{"compound": "CsLa₃SbTe", "space_group": "Immm", "system": "no spin", "method": "DFT-PBE", "heat of formation [eV per atom]": -0.95}
{"compound": "fluorite-type H₂Ti", "system": "no spin", "method": "r2SCAN+rVV10", "heat of formation [eV per atom]": -0.56, "experiment": "H2Ti (Fm-3m): formation enthalpy -144.4 kJ/mol (powder, experimental value quoted from a compilation)"}